Crystal	Space group	Case	Theory	Remark	Result	measured
Zr2VWSe8	-	two-dimensional crystal, in-plane strain: +1.2%, biaxial	DFT (PBEsol)	not the ground state; doubtful	largest on-site spin moment 1.238 Bohr magnetons	-
NbVWS8	Cm	-	PET-MAD-S 1.6 (machine-learned potential)	-	lowest zone-centre optic mode frequency (negative when imaginary) -107.6 cm^-1	-
Ba2BiTaO6	No. 123	-	MACE-MPA-0 (machine-learned potential)	-	volume per atom 16.4 Å³/atom	-
Ta2O5	No. 59	-	DFT (PBEsol)	doubtful: it includes the strain energy of another functional's geometry	heat of formation -2.84 eV/atom	Ta2O5 (β, orthorhombic): formation enthalpy -2047.3 kJ/mol
NiVAs2	No. 31	+0.8% uniaxial deformation along [100]	CHGNet 0.3.0 (machine-learned potential)	doubtful: it relaxed to a cell whose proportions differ from the given one's by over 8%	E_strain -0.108 meV per atom; uniaxial stress (tension positive) -0.015 GPa	-
cubic perovskite PbSnO3	No. 221	under 3 GPa pressure	GW (G0W0@PBE)	-	theoretical minimum direct band gap 3.606 eV	PbSnO3 (Fd-3m) at ambient pressure: band gap 2.8 eV (powder, UV-vis diffuse reflectance)
Rb2AgBiCl6	No. 123	-	HSE06+D3(BJ)	-	theoretical electronic band gap 0.55 eV	-
In3GaP4	No. 160	-	PET-OMAD-S (machine-learned potential)	-	volume per atom 24.1 Å³/atom	-
In2Ga2P3As	No. 160	+3% uniaxial deformation along [0001], cell otherwise fixed	HSE06 hybrid DFT	-	theoretical minimum direct band gap 0.740 eV	-
Zr3Ge3N8	No. 5	+1% biaxial (100) strain at constant perpendicular cell length	r2SCAN meta-GGA	-	average electron effective mass 0.76 m_0	-
fluorite-type NiSi2	-	under 3 GPa pressure	r2SCAN meta-GGA	-	theoretical electronic band gap 0.00 eV	-
HfNb3Si2C6	No. 156	-	PET-OMAD-S (machine-learned potential)	-	heat of formation 0.02 eV/atom	-
HfTiSe2Te2	No. 156	-	PBE+D3(BJ)	-	volume per atom 24.7 Å³/atom	-
SbVS4	P3m1	-3% biaxial strain in the (0001) plane	r2SCAN meta-GGA	-	density of electronic states g(E) within roughly 0.2 eV on either side of the Fermi level 0.444 states/eV per atom; spin polarization near the Fermi level 48.89 %; largest on-site spin moment 1.275 Bohr magnetons	-
BiOF	No. 166	-2.4% equibiaxial strain in (0001)	r2SCAN meta-GGA	-	theoretical electronic band gap 3.36 eV	unstrained BiOF (P4/nmm): band gap 3.4 eV
Ba2SrNi6P6	Immm	-	DFT (PBE)	-	volume per atom 17.9 Å³/atom	-
Pb5SSe4	No. 71	-	r2SCAN meta-GGA	-	density 7.950 g/cm³; mean nearest-neighbor separation 3.050 Å; cell parameter a 4.338 Å; length of lattice vector b 6.142 Å; lattice parameter c 21.70 Å; mean bond length between the Pb site and its 6 nearest neighbours 3.069 Å	-
Pt5Pd3Si8	Pm	+2% uniaxial strain along [001]	DFT (PBEsol)	-	volume per atom 14.9 Å³/atom	-
CaBe2CS	P3m1	+1.2% biaxial strain in the (0001) plane	PBE0@PBE	-	theoretical electronic band gap 2.87 eV	-
Zr4V4W3Re	C2/m	-1% uniaxial strain along [100]	DFT (PBE)	-	theoretical electronic band gap 0.00 eV	-
Fe7Ru	No. 229	-	LDA (VWN)	-	density of electronic states g(E) within roughly 0.2 eV on either side of the Fermi level 1.139 states/eV per atom; spin polarization near the Fermi level 39.60 %; largest on-site spin moment 2.252 Bohr magnetons	-
B1 YSe	-	under 2 GPa pressure	vdW-DF-cx	-	volume per atom 22.9 Å³/atom	YSe (Fm-3m) at ambient pressure: volume 23.19 Å³/atom (diffraction)
PbCdTe2	P3m1	at 1.5 GPa	DFT (PBE)	-	average electron effective mass 0.29 m_0	-
BaSrRu2O6	No. 44	+3% uniaxial deformation along [010], cell otherwise fixed	DFT (PBEsol)	-	density of electronic states g(E) within roughly 0.2 eV on either side of the Fermi level 0.506 states/eV per atom; spin polarization near the Fermi level -18.42 %; largest on-site spin moment 1.172 Bohr magnetons; E_strain 9.510 meV per atom; uniaxial stress (tension positive) 8.110 GPa	-